{"formula": "Mg2MnSe3", "sg": "Cm", "xc": "r²SCAN", "remark": "not the ground state", "largest spin moment on one atom [μB]": 4.424}
{"formula": "LiFeCl4", "sg": "I-4", "xc": "HSE06", "largest spin moment on one atom [μB]": 3.908}
{"formula": "Sr4HgSn2", "sg": "R-3m", "case": "Bi substituting for Sn, 1 in 8", "xc": "HSE12s", "largest spin moment on one atom [μB]": 0.060}
{"formula": "L12 FePd3", "case": "Ta-for-Pd substitution, substitution level 1/24", "xc": "MGGAC", "largest spin moment on one atom [μB]": 3.518}
{"formula": "Ba5V5O14", "sg": "P-3m1", "xc": "r2SCAN+D3(BJ)-ATM", "largest spin moment on one atom [μB]": 1.759}
{"formula": "wurtzite-stannite Cu2MnGeS4", "xc": "r2SCAN-L", "largest spin moment on one atom [μB]": 4.259, "observed": "ordered moment 4.3 μB (for Mn, neutron diffraction)"}
{"formula": "Rb2LiCrI6", "sg": "P-3m1", "case": "(10-10) surface, 6.8 Å film", "xc": "r²SCAN", "largest spin moment on one atom [μB]": 3.199}
{"formula": "ZrTi2Sn2Se10", "case": "neutral Ti vacancy defect in a sheet, supercell size: 30 atoms", "xc": "BEEF-vdW", "largest spin moment on one atom [μB]": 0.241}
{"formula": "Ta2VO6", "sg": "P-31m", "xc": "LDA+U", "largest spin moment on one atom [μB]": 2.675}
{"formula": "Mn3PtS8", "sg": "R-3m", "case": "two-dimensional crystal, 2 monolayers", "xc": "HSE06", "largest spin moment on one atom [μB]": 3.474}
{"formula": "CsVF3", "sg": "Pm-3m", "xc": "OFR2", "largest spin moment on one atom [μB]": 2.649}
{"formula": "ZnVO3", "sg": "P-1", "case": "(001) surface plane, 15.0 Å thick layer", "xc": "GGA-PBEsol", "largest spin moment on one atom [μB]": 0.815}